rhombohedral Hg4Mg3Se7 (R3m) by DFT-r2SCAN → compression modulus 50 GPa
tetragonal Ca6CTeCl6 (P4/mmm) by DFT-PBEsol → ΔHf -1.74 eV atom⁻¹
K3Rb2AuO2Te (P-4m2) by SevenNet-0 (machine-learned potential) → ΔHf -1.09 eV atom⁻¹
μ-Fe7Nb6 by DFT-r2SCAN → electronic density of states near the Fermi level (within about 0.4 eV) 0.914 states/eV per atom, spin polarisation in the vicinity of the Fermi level 10.71 %, highest spin magnetic moment among all atomic sites 2.727 μB
B4P3As (P3m1), +1.2% shear strain between [11-20] and [1-100] by WC → theoretical Eg^dir 2.352 eV
triclinic Si4CSn2Ge (P1), Cm order with 100% unlike pairs by DFT-r2SCAN → atomic volume 20.8 Å³ per atom
tetragonal Ni2PdPtFe6 (P4mm) by DFT-PBEsol → unit cell dimension a 2.649 Å, unit-cell edge length c 17.08 Å, mass per unit volume 10.45 g/cm3, mean nearest-neighbour (NN) spacing 2.496 Å
rhombohedral Fe3PO7 (R3m), on the lattice of Ni3PO7 by DFT-r2SCAN → highest spin magnetic moment among all atomic sites 4.158 μB; vs measured: unstrained Fe3PO7 (rhombohedral, R3m): ordered moment = 4.14 μB (for Fe, neutron powder diffraction)
tetragonal NiCrYBaO5 (P4mm) by DFT (LDA) (remark: doubtful: it includes the strain energy of another functional's geometry) → ΔHf -2.60 eV atom⁻¹
monoclinic Pt3PdCo4 (Cm), +1.5% shear strain between [100] and [010] by SOGGA → magnetization M 1.13 μB/atom
rhombohedral In5As4Sb (R-3m) by PET-OMAD-S (machine-learned potential) (remark: without LO-TO splitting) → highest-frequency Γ mode without LO–TO splitting 139 1/cm
tetragonal CClN (I4mm) by MACE-MPA-0+D3(BJ) (machine-learned potential) → ΔHf 0.19 eV atom⁻¹
tetragonal AgRu9Fe2 (P4/mmm) by PET-OMat-S (machine-learned potential) → VRH shear modulus G 135.6 GPa, VRH-averaged elastic modulus E 341.1 GPa, elastic stiffness coefficient c11 364.0 GPa, elastic stiffness coefficient c12 173.7 GPa, elastic stiffness coefficient c13 168.8 GPa, elastic stiffness coefficient c33 362.9 GPa
monoclinic Sn4AgAuPtCo (Cm), on the lattice of CoNiAuAgSn4 by HISS → theoretical E_gap 0.00 eV
trigonal Ga2Cr2Se5 (P-3m1) by DFT-HSE06 (remark: doubtful) → spin polarisation in the vicinity of the Fermi level 86.04 %
MgHg5Se2Te4 (P3m1) by PET-OMat-S (machine-learned potential) → ΔHf -0.28 eV atom⁻¹